Task: estimate the DD-RSH-CAM result for strontium hafnate (SrHfO$_{3}$) in R3c (on the lattice of CaHfO3).
Answer: computed E$_{g}$^dir 7.406 eV
In experiments on SrHfO3 (Pnma), the band gap is 6.1 eV (film, spectroscopic ellipsometry).

Q: What does DFT (LDA) give for Ba$_{3}$SrNb$_{2}$O$_{9}$ in P$\bar{3}$m1 (+2.4% biaxial strain in the (0001) plane, other dimensions held)?
A: The computed band gap is 2.78 eV.